PBEsol predicts that Cd2SSe (space group P3m1, no. 156) (remark: doubtful: it includes the strain energy of another functional's geometry) has a heat of formation of -0.58 eV atom⁻¹.
LDA predicts that Ga4Se3S (space group Pm, no. 6) has a heat of formation of -0.58 eV atom⁻¹.
PET-OMat-S (machine-learned potential) gives Nb2VN3 (space group Pmn2_1, no. 31) a heat of formation of -1.12 eV atom⁻¹.
PBE predicts that Cu2NBr (space group C2) (remark: doubtful: it includes the strain energy of another functional's geometry) has a heat of formation of 0.49 eV atom⁻¹.
PBEsol gives PbC (space group R-3m, no. 166) a heat of formation of 1.00 eV atom⁻¹.
LDA predicts that SnCSi6 (space group R3m, no. 160) has a heat of formation of 0.28 eV atom⁻¹.
PBE gives CoZrSi2 (space group Pmn2_1, no. 31) a heat of formation of -0.66 eV atom⁻¹.
SevenNet-0 (machine-learned potential) predicts that Nb3Sn (space group P6_3/mmc, no. 194) has a heat of formation of -0.10 eV atom⁻¹. As measured, NbSn0.3333 (alloy, Pm-3n) has a formation enthalpy of -21.59 kJ/mol (298 K, Knudsen effusion mass spectrometry at high temperature).
PET-OMAD-S (machine-learned potential) gives YInAlP3 (space group I4mm, no. 107) a heat of formation of -0.56 eV atom⁻¹.
SevenNet-l3i5 (machine-learned potential) gives TiNbO4 (space group Pmn21) a heat of formation of -2.71 eV atom⁻¹.
LDA gives FePd3B2 (space group Fmm2, no. 42) (remark: not the ground state; doubtful: it includes the strain energy of another functional's geometry) a heat of formation of -0.07 eV atom⁻¹.
SCAN predicts that In3AlAs3Bi (space group R3m, no. 160) (remark: doubtful: it includes the strain energy of another functional's geometry) has a heat of formation of -0.23 eV atom⁻¹.
r2SCAN predicts that Ta2NbWSe8 (space group P-1, no. 2) (remark: doubtful: it includes the strain energy of another functional's geometry) has a heat of formation of -0.60 eV atom⁻¹.
SevenNet-0 (machine-learned potential) gives VPtSe2Te2 (space group Pm) (remark: doubtful: it includes the strain energy of another functional's geometry) a heat of formation of -0.43 eV atom⁻¹.
LDA predicts that GaBAsSb (space group R3m) has a heat of formation of 0.23 eV atom⁻¹.
r2SCAN gives hexagonal WO3 (space group P6/mmm, no. 191) (remark: doubtful: it includes the strain energy of another functional's geometry) a heat of formation of -2.22 eV atom⁻¹. As measured, WO3 (monoclinic, P21/c) has a formation enthalpy of -842.7 kJ/mol (298 K).
revTPSS gives Ba2TiRuO6 (space group Pmm2, no. 25) (remark: doubtful: it includes the strain energy of another functional's geometry) a heat of formation of -2.45 eV atom⁻¹.
PBEsol gives Bi2AlGaO6 (space group R3, no. 146) a heat of formation of -1.91 eV atom⁻¹.
PBEsol predicts that KAu5 (space group P6/mmm, no. 191) has a heat of formation of -0.18 eV atom⁻¹.
PET-OMAD-S+D3(BJ) (machine-learned potential) gives InGaSSe (space group P-6m2, no. 187) a heat of formation of -0.53 eV atom⁻¹.
PBEsol predicts that KYHf2O6 (space group P4/mmm, no. 123) has a heat of formation of -3.25 eV atom⁻¹.
PET-OMAD-S (machine-learned potential) predicts that GaAlAs2 (space group P3m1, no. 156) has a heat of formation of -0.36 eV atom⁻¹.
PBE predicts that FePtPdNi (space group Pmm2) has a heat of formation of -0.13 eV atom⁻¹.
PBE+U gives MgMn7Cr4O16 (space group C2, no. 5) a heat of formation of -2.26 eV atom⁻¹.